First-principles data

chalcopyrite AgAlTe<sub>2</sub> was studied in revTPSS, where its calculated E<sub>gap</sub> equals 1.4 eV. When AgAlTe2 (I-42d) is measured, the band gap is 2.3 eV.
lacunar spinel GaNb<sub>4</sub>S<sub>8</sub> was studied in revPBE, where its total magnetic moment per atom equals 0.0 Bohr magnetons per atom.